{"compound": "triclinic Y3LuS4Te2", "space_group": "No. 2", "system": "ordered, space group P-1, 36% unlike pairs", "method": "PET-OMAD-S+D3(BJ) (machine-learned potential)", "energy relative to the ordered C2 structure [meV per atom]": -1.415}
{"compound": "tetragonal TiPt2Al5 intermetallic", "space_group": "No. 139", "system": "-2.4% axial strain in the [100] direction", "method": "DFT (r2SCAN)", "volume [Å3/atom]": 15.0}
{"compound": "orthorhombic KCNS", "method": "DFT-LDA", "remark": "doubtful", "hole effective mass mh* harmonically averaged over directions [mₑ]": 1.259}
{"compound": "monoclinic magnesium cadmium mercury telluride Mg3Cd2HgTe6", "space_group": "No. 8", "method": "DFT (PBEsol)", "formation energy from the elements [eV per atom]": -0.55}
{"compound": "PbZn3S4", "space_group": "R3m", "method": "DFT (r2SCAN)", "hole effective mass mh* harmonically averaged over directions [mₑ]": 0.572}
{"compound": "tetragonal ruthenium iron zinc carbide RuFe2ZnC", "space_group": "No. 123", "system": "at 10 GPa", "method": "TM", "volume [Å3/atom]": 10.9}
{"compound": "orthorhombic Ti3Ni4Ge2Si2", "space_group": "No. 71", "system": "-1% equibiaxial strain in (001)", "method": "DFT (r2SCAN)", "volume [Å3/atom]": 13.0}
{"compound": "orthorhombic Br", "space_group": "No. 64", "system": "at 2 GPa", "method": "HSE06+D3", "longest Br–neighbour distance in the first coordination sphere [Å]": 2.308, "ΔV/V [%]": -17.34}
{"compound": "trigonal HfVS2Se2", "space_group": "No. 164", "method": "rVV10", "volume [Å3/atom]": 22.0}
{"compound": "rhombohedral calcium ruthenium oxide Ca4RuO6", "space_group": "No. 167", "system": "-2.4% axial strain in the [0001] direction", "method": "DFT (r2SCAN)", "largest atomic spin magnetic moment [μB]": 1.489, "strain energy [meV per atom]": 5.775, "uniaxial stress (tension positive) [GPa]": -6.035}
{"compound": "1T-NbS2", "system": "+1.2% axial strain in the [1-100] direction", "method": "rev-vdW-DF2", "volume [Å3/atom]": 19.0}
{"compound": "orthorhombic Ti5Cr intermetallic", "space_group": "No. 65", "method": "r2SCAN+rVV10", "remark": "doubtful: it includes the strain energy of another functional's geometry", "formation energy from the elements [eV per atom]": 0.07}
{"compound": "Mg4In3Sn", "space_group": "P4/mmm", "system": "on the lattice of Mg4In3Ga", "method": "LDA (VWN)", "calculated band gap [eV]": 0.00}
{"compound": "CoAuAl", "space_group": "F-43m", "method": "PBEsol+SOC", "remark": "not the ground state", "density of states N(E) averaged over approximately EF ± 0.2 eV [states/eV per atom]": 1.750, "largest atomic spin magnetic moment [μB]": 1.490, "magnitude of the largest atomic orbital magnetic moment [μB]": 0.207}
{"compound": "rhombohedral Sc4AuAg2In intermetallic", "space_group": "No. 166", "method": "DFT-LDA", "density of states N(E) averaged over approximately EF ± 0.2 eV [states/eV per atom]": 0.949}
{"compound": "C2H5N7O4", "space_group": "P21/c", "system": "at 1.5 GPa", "method": "r2SCAN+D3(BJ)", "volume [Å3/atom]": 8.6, "measured": "C2H5N7O4 (P21/c) at ambient pressure: volume = 9.37 Å³/atom (153 K, diffraction)"}
{"compound": "rhombohedral hafnium zirconium selenide Hf5ZrSe3", "space_group": "No. 146", "method": "MACE-MPA-0 (machine-learned potential)", "compression modulus [GPa]": 124}
{"compound": "orthorhombic zirconium molybdenum carbide ZrMo2C2", "space_group": "No. 71", "method": "SCAN+rVV10", "calculated band gap [eV]": 0.00}
{"compound": "tetragonal europium nickel antimonide EuNi4Sb2", "space_group": "No. 140", "method": "MACE-MPA-0 (machine-learned potential)", "minimum optical phonon frequency ω_min at the Γ point (imaginary modes negative) [1/cm]": 40.69}
{"compound": "cubic sodium silver hafnium telluride NaAg3HfTe4", "space_group": "No. 215", "system": "+1.6% axial strain in the [001] direction", "method": "PBEsol0", "calculated lowest direct bandgap [eV]": 3.553}
{"compound": "trigonal indium selenide In2Se", "space_group": "No. 164", "method": "DFT (PBEsol)", "formation energy from the elements [eV per atom]": -0.29}
{"compound": "monoclinic hafnium vanadium oxide Hf3VO8", "space_group": "No. 6", "method": "PET-OMat-S (machine-learned potential)", "remark": "doubtful; without LO-TO splitting", "maximum zone-center phonon frequency (no LO-TO splitting) [1/cm]": 958}
{"compound": "tetragonal MgTaPtAu intermetallic", "space_group": "No. 99", "method": "vdW-DF3-opt2", "density of states N(E) averaged over approximately EF ± 0.4 eV [states/eV per atom]": 0.582}
{"compound": "ScPt2Si2", "space_group": "I4/mmm", "method": "MACE-MPA-0 (machine-learned potential)", "compression modulus [GPa]": 159}
{"compound": "Cs2LiCrH6", "space_group": "P-3m1", "system": "spins alternating (0001) planes", "method": "revTPSS", "largest atomic spin magnetic moment [μB]": 2.930}
{"compound": "tetragonal FePt6Zn intermetallic", "space_group": "No. 123", "method": "PBEsol+DMFT", "max. long-lived d moment (PM state) [μB]": 2.826, "highest instantaneous on-site magnetic moment of the d electrons [μB]": 2.985}
{"compound": "orthorhombic potassium manganese sulfide K2MnS2", "space_group": "No. 72", "system": "+1.5% axial strain in the [100] direction", "method": "MACE-MPA-0+D3(BJ) (machine-learned potential)", "volume [Å3/atom]": 26.9, "measured": "unstrained K2MnS2 (Ibam): volume = 27.06 Å³/atom (diffraction)"}
{"compound": "rhombohedral magnesium niobium carbide MgNb2C", "space_group": "No. 160", "method": "DFT (PBEsol)", "volume [Å3/atom]": 15.7}
{"compound": "cubic In2Ge2O7", "space_group": "No. 227", "system": "+1.2% axial strain in the [110] direction", "method": "hybrid DFT (HSE06)", "volume [Å3/atom]": 10.5, "measured": "unstrained In2Ge2O7 (C2/m): volume = 12.54 Å³/atom (diffraction)"}
{"compound": "Ag4AlGaB2S8", "space_group": "C2", "method": "HSE03", "calculated band gap [eV]": 2.76}
{"compound": "η-AuSn4", "space_group": "Ccce", "system": "+5.4% shear strain between [001] and [100]", "method": "revTPSS", "calculated band gap [eV]": 0.00}
{"compound": "Ca3Sc2ZrO9", "space_group": "P-3m1", "method": "MACE-MPA-0 (machine-learned potential)", "remark": "without LO-TO splitting", "maximum zone-center phonon frequency (no LO-TO splitting) [1/cm]": 752}